Dy3Mn3Ga2Si (P-62m): theory against experiment

### Volume
| source | value | notes |
|---|---|---|
| r2SCAN | 19.93 Å³/atom | calculated |
| measured | 19.87 Å³/atom | diffraction |